Calculated properties

Compound  Symmetry  Case  Theory  Remark  Result  measured
(001) NaBiO₂ surface  C2/c, #15  9.6 Å film  PBE  -  electron affinity 2.61 eV  -
GeS₂  P4₂/nmc, #137  sheet, 2 layers  HSE06@PBE  -  ionization potential 6.34 eV  -
Li2TaNbO6  R3  neutral Ta vacancy, 40-atom cell, from the pure elements  MACE-MPA-0 (machine-learned potential)  -  formation energy 17.29 eV  -
ZnSiS3  R3m  -  PBE+D3(BJ)  -  lattice constant a 3.442 Å; lattice constant c 26.79 Å; density 3.437 g/cm³; mean distance to the nearest neighbour 2.304 Å; mean spacing of the layers 8.930 Å  -
Ag₄Pb₂HfSnSe₈  C2, #5  -  r2SCAN  doubtful: it includes the strain energy of another functional's geometry  energy of mixing from Ag2PbSnSe4 and Ag2PbHfSe4 in the I-4 structure -1.399 meV/atom  -
NbP  I41md  (110) surface, 3.5 Å film  r2SCAN  -  surface energy 2.18 J/m²  -
SnGe₂O₆  C2/c, #15  -  r2SCAN  -  shortest distance between two atoms 1.723 Å  -
(112̄0) CsRbTiF₆ surface  P3m1, #156  9.1 Å film  HSE06  -  ionization potential 9.53 eV  -
(100) NbAs₂ surface  C2/m, #12  12.3 Å film  LDA  doubtful: it includes the strain energy of another functional's geometry  surface energy 1.74 J/m²  -
Li2CuW2O8  P-1  -  PBE  -  volume 11.3 Å³ per atom  volume = 10.64 Å³/atom (diffraction)
PbSb2O6-type CaSb2O6  P-31m  -  HSE06  -  calculated smallest direct gap 5.047 eV  -
(100) CoNiSi₄ surface  Pmmn, #59  5.7 Å film  r2SCAN  -  work function 5.00 eV  -